DFT results

## Pt4Se3S5 (space group Pm)
rev-vdW-DF2 results
volume: 20.5 Å³ per atom

## GeSi2 (space group No. 164)
Tersoff (force field) results
volume: 20.8 Å³ per atom

## MgCd3F8 (space group No. 71)
DFT-PBEsol results
volume: 14.1 Å³ per atom

## AuAg2Zn (space group No. 119)
DFT-r2SCAN results
volume: 16.5 Å³ per atom

## GdPt5Al2 (space group I4/mmm)
DFT-r2SCAN results
volume: 15.9 Å³ per atom

## K2Mg2PBi (space group No. 99)
PET-MAD-S 1.6 (machine-learned potential) results
volume: 28.9 Å³ per atom

## Nb2Zr2C3 (space group R3m)
DFT-r2SCAN results
volume: 13.6 Å³ per atom

## MnAgF6 (space group R-3)
CHGNet 0.3.0 (machine-learned potential) results
volume: 13.7 Å³ per atom

## Ba2AgPO6 (space group I4/m)
DFT-HSE06 results
volume: 12.9 Å³ per atom

## Be4SO3 (space group No. 8)
DFT-PBEsol results
volume: 8.6 Å³ per atom

## InBiS3 (space group No. 12)
r²SCAN+D3(BJ) results
volume: 25.1 Å³ per atom

## 4Hb-TaS2 (space group P63/mmc)
DFT (LDA) results
volume: 17.8 Å³ per atom
measured: TaS2 (Fmm2): volume 35.06 Å³/atom (diffraction)

## MgAl2SnO6 (space group No. 146), (0001) in-plane biaxial strain of +1%
rigid-ion Morse (force field) results
volume: 9.9 Å³ per atom

## In3AlP3Sb (space group No. 160)
PET-OMAD-S (machine-learned potential) results
volume: 26.1 Å³ per atom

## Ca3Al2Se6 (space group R3)
DFT-r2SCAN results
volume: 28.5 Å³ per atom

## In5As4Sb (space group R3m), +0.75% uniaxial strain along [11-20]
DFT-PBEsol results
volume: 29.5 Å³ per atom

## AuAsS (space group No. 8)
r²SCAN+D3(BJ) results
volume: 20.4 Å³ per atom

## TiIrGe (space group No. 216)
DFT (LDA) results
volume: 16.7 Å³ per atom

## Ca5P8 (space group C2/m)
PET-OMAD-S+D3(BJ) (machine-learned potential) results
volume: 20.8 Å³ per atom

## YFe2GeSi (space group No. 107), (001) in-plane biaxial strain of -0.75%
mBEEF results
remark: doubtful: it relaxed to a cell whose proportions differ from the given one's by over 8%
volume: 15.8 Å³ per atom

## WMoPt2 (space group No. 47)
DFT-r2SCAN results
volume: 15.3 Å³ per atom

## CSi3 (space group No. 12)
DFT-PBEsol results
volume: 14.8 Å³ per atom

## InAl3AsPSb2 (space group No. 8)
DFT-PBEsol results
volume: 26.3 Å³ per atom

## CaGeTe2 (space group No. 166)
DFT-PBEsol results
volume: 28.7 Å³ per atom

## WNbSi4 (space group No. 129)
HSE03 results
volume: 13.9 Å³ per atom

## B2NP (space group No. 31), under 12 GPa
PET-OMat-S (machine-learned potential) results
volume: 8.2 Å³ per atom

## SbAlSe3 (space group No. 160)
DFT (LDA) results
volume: 22.9 Å³ per atom

## Y2InN (space group C2/m)
DFT-r2SCAN results
volume: 21.1 Å³ per atom

## BaSrNb2O6 (space group No. 225)
DFT-PBEsol results
volume: 13.2 Å³ per atom

## Ba6SrCa2Zn3 (space group No. 35)
BEEF-vdW results
volume: 44.3 Å³ per atom

## In3GaBi4S4 (space group No. 1)
HSE06+D3(BJ) results
volume: 26.9 Å³ per atom

## CsCuCdS2 (space group No. 67)
DFT-HSE06 results
volume: 28.1 Å³ per atom